DFT results

Within PET-OMAD-S (machine-learned potential), MgZnGe$_2$O$_6$ (#146) is found to have a volume of 10 Å³ per atom. Within LDA, In$_3$PAs$_2$ (#20) is found to have a volume of 27 Å³ per atom. Within PBEsol, rock-salt ZrN (#225) is found to have a volume of 12 Å³ per atom. Experiment gives it a volume of 11.99 Å³/atom (diffraction). Within PBE, SrSnTi2Se6 (P4/mmm) (at 4.5 GPa) is found to have a volume of 24 Å³ per atom. Within MACE-MPA-0 (machine-learned potential), Na$_2$Cu$_2$TeO$_6$ (#12) (uniaxial strain ε = +1% along [001]) is found to have a volume of 13 Å³ per atom. As measured, unstrained Na2Cu2TeO6 (C2/m) has a volume of 12.23 Å³/atom (200 K, diffraction). Ba$_2$LaTaO$_6$ (#225) was studied in PBEsol, where its volume equals 16 Å³ per atom. low quartz (SiO$_2$) (uniaxial strain ε = +2% along [0001]) was studied in PBEsol, where its volume equals 13 Å³ per atom. Experimentally, unstrained SiO2 (P3221) has a volume of 12.54 Å³/atom (diffraction). Within optB88-vdW, TiGeSi (#43) is found to have a volume of 16 Å³ per atom. MgZn$_3$O$_4$ (#156) (uniaxial strain ε = +3% along [0001]) was studied in PBEsol, where its volume equals 12 Å³ per atom. CaNi2P2 (I4/mmm) was studied in PET-OMat-S (machine-learned potential), where its volume equals 14 Å³ per atom. Within MACE-MPA-0 (machine-learned potential), Hf$_2$ZrMoN$_4$ (#99) (pressurized to 6 GPa) is found to have a volume of 11 Å³ per atom. MnCoB$_2$ (#31) (uniaxial strain ε = +0.5% along [100]) was studied in PBEsol, where its volume equals 8 Å³ per atom. Within PET-MAD-S 1.6 (machine-learned potential), α-Ti (#194) (+1.6% (0001) biaxial strain) is found to have a volume of 18 Å³ per atom. Experimentally, unstrained Ti (P63/mmc) has a volume of 17.66 Å³/atom (diffraction). Within PBEsol, TiTaAl$_6$ (#65) (-3% (001) biaxial strain) is found to have a volume of 15 Å³ per atom. Sn3Si7 (R3m) (+1% uniaxial strain along [11-20]) was studied in PBEsol, where its volume equals 24 Å³ per atom. trigonal Cd4SSeTe2 (P3m1) was studied in PBEsol, where its volume equals 30 Å³ per atom. SnSi$_3$C$_4$ (#215) (uniaxial strain ε = +0.5% along [111]) was studied in PET-MAD-S 1.6 (machine-learned potential), where its volume equals 12 Å³ per atom. Within PBE, Cd$_2$SSe (#8) is found to have a volume of 28 Å³ per atom. Ti4VN5 (R-3m) was studied in r2SCAN, where its volume equals 9 Å³ per atom. Within MACE-MPA-0 (machine-learned potential), Pd$_2$Ru$_2$GeSi (#187) is found to have a volume of 14 Å³ per atom. monoclinic NaOH (#11) (+2% (001) biaxial strain) was studied in PBEsol, where its volume equals 11 Å³ per atom. Measurements on unstrained NaOH (P21/m) find a volume of 10.98 Å³/atom (diffraction). Within PET-MAD-S 1.6 (machine-learned potential), Sn$_4$Ge$_3$Si$_5$ (#8) (pressurized to 2 GPa) is found to have a volume of 26 Å³ per atom. Within PBEsol, KLaZr$_2$O$_6$ (#25) is found to have a volume of 14 Å³ per atom. rhombohedral BiFeO$_3$ (pressurized to 2.5 GPa) was studied in PET-OMat-S (machine-learned potential), where its volume equals 13 Å³ per atom. As measured, BiFeO3 (R3c) at ambient pressure has a volume of 12.40 Å³/atom (10 K, diffraction).